DFT results

At the LDA level, Sr2HfSnO6 [I4/m] (+1% uniaxial strain along [110]) shows a calculated lowest direct bandgap of 4.403 eV.
At the PBE0@PBE level, BaSrZr2O6 [P4/mmm] (+6.75% shear deformation between [100] and [001]) shows a calculated lowest direct bandgap of 5.752 eV.
At the HSE06@PBE level, PbH2 (lead(II) hydride) [Pnma] shows a calculated lowest direct bandgap of 1.590 eV.
At the r2SCAN level, MgLaYO4 [I4mm] shows a calculated lowest direct bandgap of 3.362 eV.
At the PBE0 level, TlInClBr [P4mm] (-1% strain applied along the [001] axis) shows a calculated lowest direct bandgap of 3.014 eV.
At the PBE level, CaTiO3 (calcium titanium trioxide) [Pm-3m] (in the unit cell of CaSnO3) (remark: doubtful) shows a calculated lowest direct bandgap of 2.099 eV. When unstrained CaTiO3 (orthorhombic perovskite, Pnma) is measured, the smallest direct gap is 3.5 eV (Gamma-Gamma, approximate).
At the PBEsol level, Al5GaP6 [P31m] (biaxially strained by +0.8% in the (0001) plane) shows a calculated lowest direct bandgap of 1.966 eV.
At the LDA level, SiO2 (silicon(IV) oxide) [P6322] shows a calculated lowest direct bandgap of 5.311 eV. When SiO2 (P42/mnm) is measured, the optical gap is 8.75 eV (single crystal, 290 K, optical absorption threshold).
According to r2SCAN, SrMnO3 (strontium manganese trioxide) [P63/mmc] (ferromagnetic (0001) sheets with alternating magnetization) has a calculated lowest direct bandgap of 2.628 eV. In the lab, SrMnO3 (4H hexagonal perovskite, P63/mmc) shows a band gap of 2.5 eV (film, UV-Vis transmission).
At the HSE06@PBE level, TaSbO5 [Pmma] shows a calculated lowest direct bandgap of 2.274 eV.
According to GW (G0W0@PBE), zinc-blende ZnSe [F-43m] (-1.5% biaxial strain in the (001) plane) has a calculated lowest direct bandgap of 2.401 eV. When ZnSe (F-43m) is measured, the band gap is 2.7 eV (p-type).
At the r2SCAN level, MgZn4O5 [R3m] (at a pressure of 5 GPa) shows a calculated lowest direct bandgap of 1.494 eV. In experiments on Zn0.8Mg0.2O (alloy, Fm-3m), the smallest direct gap is 4.73 eV (film, abstract says band gap).
At the HSE06@PBE level, Mg3F2Br4 [I4/mmm] ((001) plane strained biaxially by +2.4%, remaining dimensions unchanged) shows a calculated lowest direct bandgap of 4.423 eV.
At the HSE06 level, epsilon-gallium monotelluride shows a calculated lowest direct bandgap of 1.098 eV. As measured, GaTe (P63/mmc) has a smallest direct gap of 1.45 eV (film, optical transmission).
At the GW (G0W0@LDA) level, B2 rubidium chloride (biaxially strained by +0.5% in the (110) plane) shows a calculated lowest direct bandgap of 7.800 eV. In experiments on unstrained RbCl (Fm-3m), the band gap is 8.3 eV.
At the PBE level, LiPZr2O6 [P4/mmm] (remark: doubtful: the gap is so narrow that the bands may be crossed or inverted) shows a calculated lowest direct bandgap of 0.716 eV.